Simulation summary

| Crystal | Space group | Case | experiment | Method | Remark | Result |
|---|---|---|---|---|---|---|
| Ga4P2SbAs | Cm | biaxial ε∥ = +2.4%, (001) plane | - | GFN1-xTB (tight binding) | - | average volume per atom 25.0 Å³/atom |
| tetragonal Ruddlesden–Popper La4Ni3O10 | - | biaxial ε∥ = -0.8%, (001) plane | - | PET-OMat-S (machine-learned potential) | - | energy difference ΔE with respect to the unstrained lattice 1.522 meV/atom; mean in-plane normal stress in the tension-positive convention -2.496 GPa |
| Ga3AlO6 | R3 | -1% biaxial strain in the (0001) plane | Al0.5Ga1.5O3 (alloy, monoclinic beta, C2/m): band gap = 5.15 eV (film, XPS energy loss onset) | LAK | - | theoretical energy band gap 4.18 eV |
| CuAu-type NiPt | - | - | Ni0.5Pt0.5 (alloy, Fm-3m): ordered moment = 0.28 μB (for Ni, magnetic diffuse neutron scattering) | r²SCAN | - | electronic density of states near the Fermi level (within about 0.2 eV) 1.003 states/eV per atom; mean Fermi velocity ⟨vF⟩ 4.056 10⁵ m/s; spin polarisation near the Fermi level -63.11 %; largest single-site spin moment (m_max) 0.961 Bohr magnetons |
| Lu2GaScO6 | P4/mmm | at 10 GPa | - | GGA-PBE | - | average volume per atom 11.4 Å³/atom |
| AlBN2 | P3m1 | at 6 GPa | - | rev-vdW-DF2 | - | average volume per atom 7.6 Å³/atom |
| MnRh | Pm-3m | - | volume = 14.20 Å³/atom (diffraction) | revPBE | - | average volume per atom 14.3 Å³/atom |
| Yb2Ti2O7 | Fd-3m | biaxial ε∥ = +4.5%, (001) plane | unstrained Yb2Ti2O7 (Fd-3m): volume = 11.48 Å³/atom (293 K, diffraction) | PET-OMat-S+D3(BJ) (machine-learned potential) | - | average volume per atom 12.1 Å³/atom |
| delafossite PdCoO2 | - | - | - | DFT-LDA | - | mean Fermi velocity ⟨vF⟩ 5.127 10⁵ m/s |
| Fe4N | Pm-3m | ferromagnetic order | Fe4N (cubic, Pm-3m): a = 3.803 Å; Fe4N (roaldite, γ', Pm-3m): density = 7.21 g/cm³ | GGA-PBEsol | - | lattice constant a 3.700 Å; mass density 7.781 g/cm3; average nearest-neighbour interatomic distance 2.003 Å |
| beta-tin Si | I4_1/amd | - | - | DFT-LDA | - | in-plane ρλ product 6.135 10⁻¹⁶ Ω m²; ρ0λ along c 6.112 10⁻¹⁶ Ω m² |
| TiTaSi2 | Pmm2 | - | - | PET-OMAD-S (machine-learned potential) | doubtful: it relaxed to a cell whose proportions differ from the given one's by over 8% | ΔHf -0.48 eV/atom |
| Y2AlBN4 | Pm | - | - | GGA-PBE | - | CBM effective mass 0.54 m₀ |
| AuInS2 | P3m1 | - | - | r²SCAN | doubtful: it includes the strain energy of another functional's geometry | ΔHf -0.33 eV/atom |
| Cd3ZnS3Se | P3m1 | - | - | GGA-PBE | - | direction-averaged hole mass mh (harmonic mean) 0.332 m₀ |
| KLaSn2O6 | P4/mmm | biaxial ε∥ = +1%, (110) plane | - | r²SCAN+rVV10 | - | CBM effective mass 0.23 m₀ |